Computed values

With DFT (r2SCAN), we obtain for the (110) surface plane of MnCs2Cl6 [Fm-3m] (3.6 Å thick layer) a largest spin moment on one atom of 3.010 μB.
With r2SCAN+rVV10, we obtain for a Ti-for-In substitution in InSbF6 [C2/m] (sublattice concentration 1/4) (remark: doubtful: the cells may differ in a second way, such as a distortion that only some of them made, so their differences needn't come from the stated change) a substitution energy of -3.69 eV.
Calculations on CoSbS3 [C2/m] with r2SCAN+rVV10 yield a mean spacing of the layers of 6.135 Å.
Calculations on O substituting for P (site 3 of 3) in In2NP [Cm] (1 in 9) with hybrid DFT (HSE06) yield a calculated gap between filled and empty levels of 0.000 eV.
Calculations on an In-for-Hf substitution in HfSc2MgO6 [R3] (sublattice concentration 1/4) with TASK yield a net spin moment of the cell of 1 μB and a largest spin moment on one atom of 0.136 μB.
Calculations on the (11-20) surface plane of 3R-CuScO2 (6.4 Å thick layer) with r2SCAN+D3(BJ)-ATM yield an ionization energy of 4.29 eV.
Calculations on a neutral Ta-on-Pd antisite in Ta2PdSe6 [C2/m] (45-atom cell, from the pure elements) with MACE-MPA-0 (machine-learned potential) (remark: doubtful: it includes the strain energy of another functional's geometry) yield a formation energy of 0.41 eV.
Calculations on the (010) surface plane of Ga2IrO6 [Pnnm] (10.3 Å thick layer) with DFT (r2SCAN) yield a surface energy of 1.33 J/m².
With DFT (r2SCAN), we obtain for the (11-20) surface plane of CoAuS2 [P6_3/mmc] (6.6 Å thick layer) a mean distance to the nearest neighbour of 2.199 Å, a distance between the film's outermost nuclei of 5.056 Å and a shortest distance between two atoms of 2.126 Å.
Calculations on the (100) surface plane of Ir2LaB2C [I4/mmm] (7.7 Å thick layer) with DFT-PBEsol yield a density of states within about 0.2 eV of the Fermi level of 0.452 states/eV per atom.
With hybrid DFT (HSE06), we obtain for TlGd2 [P6_3/mmc] a magnetic moment of 5.08 μB per atom.
Calculations on the (11-20) surface plane of Co2Ir [P-6m2] (3.9 Å thick layer) with HISS (remark: not the ground state) yield a calculated band gap of 0.00 eV.
Calculations on Al substituting for Sn (next to 3 Se and 3 Te) in Pb5Sn2Se2Te5 [Cm] (1 in 6) with DFT (r2SCAN) yield a lattice constant a of 7.796 Å, a lattice constant b of 4.507 Å, a lattice constant c of 25.83 Å, a mean distance from the doped site to its 6 nearest neighbours of 2.859 Å and a change in volume per atom of -0.896 %.
With SevenNet-0 (machine-learned potential), we obtain for neutral antisite Mo on the Ag sublattice (site 2 of 2) in AlAg2PtMo12 [P2/m] (32-site supercell, all Δμ = 0 relative to the elemental phases) a formation energy of -1.44 eV.
With HISS+SOC, we obtain for the (100) surface of BaMg2As2 [I4/mmm] (4.3 Å film) a calculated smallest direct gap of 1.929 eV.
With HSE12s, we obtain for the (10-10) surface plane of SnCu2Zr [P6_3/mmc] (7.4 Å thick layer) a work function of 3.33 eV.
With SevenNet-0 (machine-learned potential), we obtain for AlFe2W [P4/mmm] (remark: without LO-TO splitting) a highest zone-center phonon of 337 cm⁻¹.
With SCAN, we obtain for ordered Al0.5Ga0.5SbO4 [P2] (remark: doubtful: it includes the strain energy of another functional's geometry) an energy of mixing from GaSbO4 and AlSbO4 in the Pnc2 structure of 0.727 meV/atom.
With DFT (LDA), we obtain for a Ti-for-Ta substitution (site 1 of 2) in 6R-tantalum disulfide (sublattice concentration 1/8) (remark: doubtful: it includes the strain energy of another functional's geometry) a substitution energy of -0.92 eV.
With PET-MAD-S 1.6 (machine-learned potential), we obtain for Au3Ca2Sr [P4/mmm] a bulk modulus of 49 GPa.
With DFT-PBEsol, we obtain for neutral antisite Pt on the Cu sublattice in Cu2Pt5Nb [C2/m] (32 atoms/cell) (remark: doubtful: it relaxed to a cell whose proportions differ from the given one's by over 8%) a density of states within about 0.4 eV of the Fermi level of 0.655 states/eV per atom.
Calculations on the (110) surface plane of Cu7Ag [P4/mmm] (5.5 Å thick layer) with DFT-PBEsol yield a work function of 4.66 eV.
Calculations on Pd substituting for Ag in Nb2MoRu4Ag [P4/mmm] (1 in 4) with DFT-PBEsol (remark: doubtful) yield a substitution energy of -0.85 eV.
With DFT-PBEsol, we obtain for the (101) surface of Ti4CrGe3 [I4/mcm] (8.8 Å film) a surface energy of 2.11 J/m².
With DD-r2SCANH, we obtain for a Pt-for-Sn substitution in SnNiF6 [R-3] (sublattice concentration 1/4) a calculated widest gap near the Fermi level of 7.029 eV, a calculated gap between filled and empty levels of 7.029 eV, a net spin moment of the cell of 8 μB and a largest spin moment on one atom of 1.851 μB.
With DFT (r2SCAN), we obtain for the (100) surface of BaMgPtGe2 [I-4m2] (8.8 Å film) a surface energy of 0.84 J/m².
With vdW-DF3-opt2, we obtain for a (100) film of HfZrMo (about 8 Å thick, with Nb for the outermost Zr) a density of states within about 0.2 eV of the Fermi level of 1.262 states/eV per atom.
With rVV10, we obtain for ZnSnSe2 [P6_3mc] a lowest optical phonon at the zone centre (negative if imaginary) of 14.56 cm⁻¹.
Calculations on corundum-type V2O3 [R-3c] with PET-OMat-S (machine-learned potential) yield a volume of 10.7 Å³ per atom. In experiments on it, the volume is 9.86 Å³/atom (diffraction).
Calculations on the (110) surface plane of ZnAu2Sc [Fm-3m] (4.6 Å thick layer) with DFT-PBEsol yield a density of states within about 0.2 eV of the Fermi level of 0.622 states/eV per atom.
With PBEsol0, we obtain for a Be-for-Cu substitution (site 1 of 2) in Nb2Cu3O8 [P-1] (sublattice concentration 1/6) (remark: not the ground state; doubtful) a calculated widest gap near the Fermi level of 3.484 eV. Experimentally, Nb2Cu3O8 (P-1) has a band gap of 2.5 eV (film, 145 nm, 295 K, UV-vis absorption edge).
With HSE12s, we obtain for the (110) surface plane of Rh2Ir3 [I4/mmm] (7.6 Å thick layer) a work function of 5.63 eV.